{"compound": "intermetallic Nb₅Mo₄Ru", "space_group": "P4/mmm", "method": "PET-MAD-S 1.6 (machine-learned potential)", "volume [Å³ per atom]": 16.6}
{"compound": "Ru₂Si (ruthenium silicide)", "space_group": "C2/m", "system": "(100) surface plane, film thickness 19.4 Å", "method": "DFT-HSE06", "computed band gap [eV]": 0.00}
{"compound": "Cs₂NbSeCl₅", "space_group": "I4mm", "system": "(100) surface plane, film thickness 10.9 Å", "method": "DFT-r2SCAN", "ionization potential [eV]": 6.50}
{"compound": "Pd₈Au₂Te (palladium gold telluride)", "space_group": "C2/m", "system": "(110) surface plane, film thickness 7.8 Å", "method": "r2SCAN+SOC", "density of states within about 0.2 eV of the Fermi level [states/eV per atom]": 0.802}
{"compound": "LiYW2O8", "space_group": "P2/c", "method": "DFT-r2SCAN", "lattice constant a [Å]": 4.973, "lattice constant b [Å]": 5.888, "lattice constant c [Å]": 10.89, "experimental value": "a = 5.004 Å (single crystal, 300 K, single-crystal X-ray diffraction, on the paper's own axes)"}
{"compound": "intermetallic Ti₃Nb₃Ir₂", "space_group": "R32", "system": "neutral antisite niobium on the iridium sublattice, supercell size: 32 atoms, reference: pure elements", "method": "DFT-HSE06", "remark": "doubtful: it includes the strain energy of another functional's geometry", "formation energy [eV]": 3.15}
{"compound": "InAl7P2As6", "space_group": "Pm", "method": "RS-DDH", "computed widest gap near the Fermi level [eV]": 2.120, "computed gap between filled and empty levels [eV]": 2.120}
{"compound": "intermetallic PdAuAgIn", "space_group": "I4̄m2", "system": "(100) surface plane, film thickness 4.2 Å", "method": "DFT-r2SCAN", "mean distance to the nearest neighbour [Å]": 2.759, "distance between the film's outermost nuclei [Å]": 2.549, "shortest distance between two atoms [Å]": 2.751}
{"compound": "ordered Al₀.₂₅In₀.₇₅Br₃", "space_group": "C2", "method": "DD-r2SCANH", "computed band gap [eV]": 5.02}
{"compound": "ordered Sn₀.₂₅Si₀.₇₅", "space_group": "Pmmn", "system": "(100) surface plane, H-terminated 6.0 Å slab", "method": "DFT (LDA)", "computed smallest direct gap [eV]": 1.530}
{"compound": "intermetallic Mg₂RhAu", "space_group": "Fm3̄m", "system": "(110) surface plane, film thickness 6.7 Å", "method": "DFT-r2SCAN", "surface energy [J/m²]": 1.25}
{"compound": "cubic CaGeO₃ perovskite", "method": "MACE-MPA-0 (machine-learned potential)", "longitudinal speed of sound in a polycrystal [km/s]": 7.937, "transverse speed of sound in a polycrystal [km/s]": 4.866, "elastic Debye temperature [K]": 722.0, "experimental value": "CaGeO3 (cubic): transverse speed of sound 4.59 km/s (polycrystal, sample density 4.87 g/cm3); CaGeO3 (perovskite, Pnma): longitudinal speed of sound 8.15 km/s"}
{"compound": "ordered In₀.₇₅Al₀.₂₅As₀.₇₅Sb₀.₂₅", "space_group": "Pmm2", "system": "antimony-site sulfur, 1 out of 4", "method": "DFT-HSE06", "substitution energy [eV]": -0.07}
{"compound": "Ni₃Si₄ (nickel silicide)", "space_group": "C2/m", "system": "(010) surface plane, film thickness 5.4 Å", "method": "PET-OMat-S (machine-learned potential)", "surface energy [J/m²]": 1.63}
{"compound": "ordered TaW₀.₅Mo₀.₅N₂", "space_group": "P3m1", "system": "nitrogen-site phosphorus (next to 6 Ta), 1 out of 16", "method": "DFT-r2SCAN", "lattice constant a [Å]": 2.922, "lattice constant c [Å]": 11.67, "mean distance from the doped site to its 6 nearest neighbours [Å]": 2.353, "change in volume per atom [%]": 3.370}
{"compound": "Zr₂S₃ (zirconium sulfide)", "space_group": "C2/m", "system": "(010) surface plane, film thickness 10.7 Å", "method": "DFT-PBEsol", "density of states within about 0.2 eV of the Fermi level [states/eV per atom]": 0.442}
{"compound": "Cd4ZnS4Te", "space_group": "I-4m2", "system": "As substituting for S (next to 4 Cd), 1 in 12", "method": "SevenNet-l3i5 (machine-learned potential)", "substitution energy [eV]": 1.55}
{"compound": "Al₃AsSb₂", "space_group": "P6₃mc", "system": "(101̄0) surface plane, film thickness 11.0 Å", "method": "DFT-HSE06", "surface energy [J/m²]": 0.54}
{"compound": "ZnP₂ (zinc phosphide)", "space_group": "Pna2₁", "method": "mBJ", "onset of strong absorption (10 per μm) [eV]": 2.968, "reflectance at 589 nm [%]": 26.08, "refractive index at 589 nm": 3.087, "extinction coefficient at 589 nm": 0.000, "refractive index at 193 nm": 2.275, "extinction coefficient at 193 nm": 2.503, "experimental value": "ZnP2 (P41212): refractive index 3.115 (single crystal, at 632.8 nm, along c, 293 K)"}
{"compound": "CuGaSiO₄", "space_group": "I2₁2₁2₁", "system": "silicon-site aluminum, 1 out of 4", "method": "DFT-HSE06", "computed widest gap near the Fermi level [eV]": 1.324, "net spin moment of the cell [μB]": 1, "largest spin moment on one atom [μB]": 0.319}
{"compound": "As₂SSe₂", "space_group": "C2/m", "system": "selenium-site iodine (3-fold site), 1 out of 12", "method": "r2SCAN+D3(BJ)", "substitution energy [eV]": 0.26}
{"compound": "intermetallic V₃Fe₂", "space_group": "P4/mmm", "system": "(101) surface plane, film thickness 11.2 Å", "method": "DFT-PBEsol", "remark": "doubtful", "work function [eV]": 4.39}
{"compound": "FeTa₂S₆ (iron tantalum sulfide)", "space_group": "C2/m", "system": "nanosheet, layer number N = 1", "method": "SCAN+rVV10", "remark": "doubtful: it includes the strain energy of another functional's geometry", "formation energy [eV per atom]": -0.91}
{"compound": "CaIr4Zn8", "space_group": "I4/mmm", "system": "neutral Ca-on-Ir antisite, 26-atom cell", "method": "DFT-r2SCAN", "density of states within about 0.4 eV of the Fermi level [states/eV per atom]": 0.384}